Compound	Symmetry	Case	experiment	Method	Remark	Result
Li$_2$HfWO$_6$	R3	+3.6% [0001] uniaxial strain	-	SevenNet-0 (machine-learned potential)	-	ΔE vs. the undeformed cell 7.236 meV/atom; tension-positive uniaxial stress 5.921 GPa
CrAsSe$_4$	-	nanosheet	-	HSEsol	-	calculated band gap 0.00 eV
FeNi$_2$TeO$_6$	R3	-	-	MACE-MPA-0 (machine-learned potential)	-	elastic stiffness coefficient c$_{44}$ 54.18 GPa; ν$_H$ 0.340; longitudinal sound speed in the polycrystalline material 6.753 km/s; transverse elastic wave velocity in the polycrystal 3.325 km/s; Debye temperature from elastic constants 497.7 K
Hf$_2$TiSe$_6$	-	nanosheet, +1% uniaxial strain along the shortest lattice vector	-	PBEsol	-	mean density of states in a window of roughly ±0.2 eV centred on E$_F$ 0.195 states/eV per atom; ΔE vs. the undeformed cell 0.553 meV/atom; uniaxial membrane stress (negative in compression) 0.597 N/m
antifluorite K$_2$Se	-	+3% equibiaxial strain in (001), other strain components zero	-	PBEsol	-	average electron effective mass 0.32 mₑ
KYTi$_2$O$_6$	P4/mmm	-	-	WC	doubtful	average electron effective mass 0.55 mₑ
TaVC$_2$	P4/mmm	-	-	PBEsol	-	elastic stiffness coefficient c$_{13}$ 120.7 GPa; elastic stiffness coefficient c$_{33}$ 740.9 GPa; elastic stiffness coefficient c$_{44}$ 186.1 GPa; ν$_H$ 0.220; longitudinal sound speed in the polycrystalline material 7.715 km/s; transverse elastic wave velocity in the polycrystal 4.623 km/s
TaNb$_6$N$_7$	P$\bar{6}$m2	under biaxial strain of -1.2% in the (0001) plane	-	PBE	-	lattice parameter along the a axis 2.923 Å; c 20.29 Å; ρ 9.251 g/cm³; mean distance to the closest neighbouring atom 2.223 Å; shortest bond length from Nb to its first coordination sphere 2.223 Å; longest Nb–neighbour distance in the first coordination sphere 2.232 Å
V$_3$Zn	Pmm2	-	-	PBEsol	without LO-TO splitting	highest phonon wavenumber at q = 0 (without LO–TO splitting) 279 cm⁻¹
MgGeO$_3$	C2/m	under biaxial strain of +2% in the (001) plane	unstrained MgGeO3 (Pbca): optical gap 5.68 eV (polycrystal, 295 K, diffuse reflectance)	revPBE+D3(BJ)	-	calculated band gap 2.73 eV
GeSn5N8	F-43m	-1.5% uniaxial strain along [001]	-	SCAN	doubtful	harmonic average of the effective mass of holes over crystal directions 0.761 mₑ
In2GaAlP4	Cm	-1% biaxial strain in the (001) plane	-	HSEsol	-	calculated lowest direct band-gap energy E$_{dir}$ 1.996 eV
RuS$_2$	Pnnm	-	RuS2 (Pa-3): smallest direct gap 1.85 eV	rSCAN	-	calculated lowest direct band-gap energy E$_{dir}$ 1.520 eV
ordered Zn$_{0.5}$Cd$_{0.5}$CuF$_4$	I422	-	-	r2SCANh	-	maximum site-projected spin moment 0.804 Bohr magnetons
CuSbTe$_2$	R$\bar{3}$m	-	-	PBEsol+SOC	-	calculated band gap 0.00 eV
rutile TiO$_2$	-	under biaxial strain of -2% in the (001) plane	unstrained TiO2 (rutile, P42/mnm): highest zone-centre phonon 24.78 THz, or 826.6 cm⁻¹ (B2g mode, Raman scattering)	PET-OMat-S (machine-learned potential)	without LO-TO splitting	highest phonon wavenumber at q = 0 (without LO–TO splitting) 805 cm⁻¹
ordered In$_{0.25}$Ga$_{0.75}$Te$_{0.25}$Se$_{0.75}$	P3m1	under uniaxial strain of +3% in the [11$\bar{2}$0] direction, other dimensions fixed	-	PET-OMat-S+D3(BJ) (machine-learned potential)	without LO-TO splitting	highest phonon wavenumber at q = 0 (without LO–TO splitting) 280 cm⁻¹
SrFeGe$_2$O$_6$	C2/c	-	-	r2SCAN	-	magnetization M 0.40 μ_B/atom
CsRb$_2$VF$_7$	P4/mbm	-	-	PBE+U	-	enthalpy of formation -3.13 eV/atom
ordered Sn$_{0.5}$Ge$_{0.5}$O$_2$	Cmmm	+1% [001] uniaxial strain	-	WC	doubtful: it includes the strain energy of another functional's geometry	ΔE vs. the undeformed cell 2.757 meV/atom
CuFeSe$_2$	P3m1	under biaxial strain of -1.5% in the (0001) plane	-	LDA	-	magnetization M 0.88 μ_B/atom
InAuAl$_2$P$_4$	Pmm2	-	-	GFN1-xTB (tight binding)	-	min. optical phonon freq. at Γ (imag. as negative) 47.43 cm⁻¹
willemite-II Si$_3$N$_4$	-	under biaxial strain of -3% in the (110) plane	unstrained Si3N4 (amorphous): static permittivity 7.5	PBEsol	-	static k value 9.7
Al$_2$MnNi	P4/mmm	under biaxial strain of -3% in the (100) plane	-	MACE-MPA-0 (machine-learned potential)	-	ΔE vs. the undeformed cell 14.56 meV/atom; average in-plane stress (σ$_{xx}$ + σ$_{yy}$)/2 (tensile > 0) -6.058 GPa
CaSn	Cmcm	+1% uniaxial strain along [001]	-	PBE	-	mean density of states in a window of roughly ±0.2 eV centred on E$_F$ 0.507 states/eV per atom; ΔE vs. the undeformed cell 0.455 meV/atom; tension-positive uniaxial stress 0.573 GPa
Ba3SrSn4O12	Pmm2	-2.4% uniaxial strain along [100]	-	PBEsol	-	lattice parameter along the a axis 5.664 Å; unit-cell edge length b 8.232 Å; c 5.867 Å; ρ 7.081 g/cm³; mean distance to the closest neighbouring atom 2.181 Å; shortest bond length from Sr to its first coordination sphere 2.608 Å
ordered Cd$_{0.75}$Zn$_{0.25}$Se	Cm	-	-	revPBE+D3(BJ)	-	harmonic average of the effective mass of holes over crystal directions 0.223 mₑ
HfN	P-6m2	-	-	PBEsol	doubtful	avg. Fermi velocity v$_F$ 3.241 10⁵ m/s
NbSiO$_4$	Cmmm	-	-	r2SCAN+D3(BJ)-ATM	-	incompressibility 294 GPa
TaV$_2$W$_3$	Cmmm	+1.5% [100] uniaxial strain	-	r2SCAN	-	mean density of states in a window of roughly ±0.2 eV centred on E$_F$ 0.750 states/eV per atom
ordered YIn$_{0.5}$Ga$_{0.5}$O$_3$	P$\bar{6}$m2	under biaxial strain of +2% in the (0001) plane	-	PBEsol	-	lattice parameter along the a axis 3.662 Å; c 11.54 Å; ρ 5.681 g/cm³; mean distance to the closest neighbouring atom 2.063 Å; shortest bond length from Y to its first coordination sphere 2.293 Å; longest Y–neighbour distance in the first coordination sphere 2.314 Å
CuCl2	P4/mmm	-	CuCl2 (C2/m): formation enthalpy -220.1 kJ/mol, or -0.7604 eV/atom (298 K)	MACE-MPA-0 (machine-learned potential)	doubtful: it includes the strain energy of another functional's geometry	enthalpy of formation -0.45 eV/atom